Calculated properties

Calculations on MgLu2GeO6 [R-3] with DFT (PBEsol) yield a mean atomic volume of 11 Å³ per atom.
With optB88-vdW, we obtain for Co2PtNiAlSi [I212121] a near-Fermi-level density of states (DOS, window half-width ≈ 0.4 eV) of 0.926 states/eV per atom.
Calculations on ordered Mg0.5Zn0.5O [P4/nmm] with HSE06 hybrid DFT yield a calculated band gap of 3.8 eV. In the lab, Mg0.5Zn0.5O (alloy, P63mc) shows a band gap of 4.5 eV (film).
With DFT (PBEsol), we obtain for La4Hg3Ga [R-3m] a near-Fermi-level density of states (DOS, window half-width ≈ 0.2 eV) of 1.349 states/eV per atom, a Hill shear modulus of 16.18 GPa, a VRH Young's modulus of 44.38 GPa, an elastic stiffness constant C11 of 87.68 GPa, an elastic stiffness constant C12 of 46.15 GPa and an elastic stiffness constant C13 of 38.68 GPa.